DFT results

We ran DFT (LDA) on BaLa2In2S7 [Pbam] and found that its enthalpy of formation is -1.63 eV atom⁻¹.
Measurements on Mg3(PO4)2 (P21/c) find a = 5.07 Å (Weissenberg photographs, on the paper's own axes). We ran BLYP on farringtonite Mg3(PO4)2 [P21/c] and found that its a-axis lattice constant is 5.139 angstrom, its unit cell dimension b is 8.396 angstrom, its lattice constant c is 8.995 angstrom and its unit cell parameter beta is 119.97 °.
When Na2Mg(CO3)2 (R-3) is measured, the bulk modulus is 71.1 GPa (single crystal, synchrotron single-crystal XRD in a diamond-anvil cell to 13.7 GPa). We ran r²SCAN+D4, Reuss's bound, as under hydrostatic pressure on Na2Mg(CO3)2 [R-3] and found that its bulk modulus K is 75 GPa.
Experimentally, AlN (P63mc) has a = 3.11 Å (hP4). We ran r²SCAN0 on wurtzite AlN [P63mc] and found that its a-axis lattice constant is 3.092 angstrom and its lattice constant c is 4.947 angstrom.
In the lab, GaAs (F-43m) shows a bulk modulus of 74.8 GPa. We ran AFQMC, under hydrostatic pressure on gallium arsenide (r2SCAN-optimized structure) (remark: in a supercell of 8 atoms, carried to the infinite crystal by the RPA) and found that its bulk modulus K is 86 GPa.
When terbium nitride [Fm-3m, cubic] is calculated with DFT-HSE06 (remark: 4f levels left out), the computed minimum direct energy gap is 1.15 eV.
When cadmium ferrite (CdFe2O4) is calculated with AM05, the V/N is 11.6 A^3/atom.
In experiments on V3Si (Pm-3n), the volume is 13.03 Å³/atom (diffraction). We ran B3LYP on cubic trivanadium silicide and found that its V/N is 13.0 A^3/atom.
Measurements on LaBr3 (P63/m) find a formation enthalpy of -218.7 kcal/mol. When hexagonal LaBr3 [P63/m] is calculated with DFT-r2SCAN, the enthalpy of formation is -2.30 eV atom⁻¹.
In experiments on AgGaS2 (I-42d), the shear modulus is 19 GPa, the Young's modulus is 52 GPa, the Poisson's ratio is 0.37, the C11 is 87.9 GPa (tetragonal, single crystal, 298 K), the C12 is 58.4 GPa (chalcopyrite, Brillouin scattering) and the C13 is 59.2 GPa (tetragonal, single crystal, 298 K). When chalcopyrite silver gallium sulfide is calculated with revPBE, the G_iso is 20.8 GPa, the E_iso is 55.3 GPa, the Poisson coefficient ν in the isotropic approximation is 0.328, the C11 is 73.8 GPa, the C12 is 44.3 GPa and the C13 is 45.0 GPa.
When EuF2 (Fm-3m) is measured, the C44 is 29.91 GPa (single crystal). We ran DFT-PBE on EuF2 [Fm-3m] and found that its C33 is 111 GPa, its C44 is 26.4 GPa and its C66 is 26.4 GPa.
In experiments on YbAs (Fm-3m), the ordered moment is 0.85 μB (for Yb). We ran vdW-DF3-opt2 on YbAs [Fm-3m] and found that its m_spin(Yb) is 0.00 μB.
Experimentally, BaGd2CuO5 (Pnma) has a = 12.321, b = 5.724, c = 7.226 Å (diffraction, on the paper's own axes). When BaGd2CuO5 [Pnma] is calculated with r²SCAN+U, the a-axis lattice constant is 12.294 angstrom, the unit cell dimension b is 5.725 angstrom and the lattice constant c is 7.236 angstrom.
When bismuth thiophosphate [Ibca, orthorhombic] is calculated with HSE06, corrected for spin-orbit coupling, the computed minimum direct energy gap is 2.10 eV.
When cubic calcium zirconate [Pm-3m, cubic] is calculated with PBE0, the computed minimum direct energy gap is 6.09 eV.
In the lab, TiBe12 (I4/mmm) shows a bulk modulus of 123 GPa. We ran revTPSS on titanium beryllide [I4/mmm, tetragonal] and found that its bulk modulus K is 128 GPa.
Experiment gives MnSiO3 (P21/c) a volume of 11.39 Å³/atom (diffraction). We ran DFT-PBEsol on manganese metasilicate clinopyroxene and found that its V/N is 11.6 A^3/atom.
When Ti2GeC (P63/mmc) is measured, the bulk modulus is 211 GPa (MAX phase). When Ti2GeC MAX phase is calculated with PET-OMat, Reuss's bound at 300 K, on a structure that the potential relaxed and DFT didn't, the bulk modulus K is 144 GPa.
Measurements on BAs (F-43m) find a band gap of 1.83 eV (zincblende, single crystal, UV-Vis transmission). We ran HSE06 with spin-orbit coupling on cubic BAs [F-43m] (on the r2SCAN structure) and found that its computed band gap is 1.75 eV.
Experiment gives Tm2CdS4 (Fd-3m) an optical gap of 2.4 eV (spinel, approximate, optical absorption). We ran r²SCANh on Tm2CdS4 [Fd-3m, cubic] (remark: 4f levels left out) and found that its computed band gap is 2.20 eV.
We ran revPBE+D3 on Ni2Mo3O8 [P6_3mc, hexagonal] (remark: D3 may have made this false) and found that its V/N is 11.1 A^3/atom.
Experiment gives RbCl (Fm-3m) a formation enthalpy of -105 kcal/mol (293 K). We ran optB88-vdW on rock-salt rubidium chloride and found that its enthalpy of formation is -2.21 eV atom⁻¹.
Measurements on PbF2 (Fm-3m) find a highest zone-centre phonon of 257 cm⁻¹ (300 K, Raman scattering). When lead fluoride [Fm-3m, cubic] is calculated with optB86b-vdW (remark: without LO-TO splitting), the maximum zone-center phonon frequency (no LO-TO splitting) is 249 cm⁻¹.
When alpha-lithium nitride is calculated with r²SCAN+rVV10, the computed minimum direct energy gap is 1.67 eV.
Experimentally, GdPt2 (Fd-3m) has a = 7.577 Å (C15 Cu2Mg type). We ran r²SCAN0 on GdPt2 [Fd-3m, cubic] and found that its a-axis lattice constant is 7.650 angstrom.
When jeppeite (K2Ti6O13) [C2/m] is calculated with SCAN, the enthalpy of formation is -3.25 eV atom⁻¹.
Experiment gives P4S3 (Pnma) a = 10.456, b = 9.548, c = 13.625 Å (diffraction, on the paper's own axes). When α-phosphorus sesquisulfide is calculated with DFT-HSE06, the a-axis lattice constant is 11.234 angstrom, the unit cell dimension b is 9.865 angstrom and the lattice constant c is 15.893 angstrom.
When ZnB12O14(OH)10 [P21/c] is calculated with RPBE, the a-axis lattice constant is 11.999 angstrom, the unit cell dimension b is 8.818 angstrom, the lattice constant c is 8.934 angstrom and the unit cell parameter beta is 101.83 °.
We ran revPBE on half-Heusler zirconium nickel tin and found that its bulk modulus K is 116 GPa.
When Sr4V2O4(Se2O5)(SeO3)4 [Fdd2, orthorhombic] is calculated with DFT-PBEsol, the enthalpy of formation is -1.84 eV atom⁻¹.
When InN (P63mc) is measured, the C12 is 104 GPa (298 K). When InN (P63mc) is measured, the C11 is 225 GPa (film, grazing-incidence inelastic x-ray scattering) and the C13 is 108 GPa (film, grazing-incidence inelastic x-ray scattering). When indium nitride is calculated with DFT (LDA), the G_iso is 56.8 GPa, the E_iso is 151 GPa, the Poisson coefficient ν in the isotropic approximation is 0.328, the C11 is 230 GPa, the C12 is 116 GPa and the C13 is 97.2 GPa.
We ran DFT (LDA) on niobium iron antimonide half-Heusler and found that its V/N is 16.6 A^3/atom.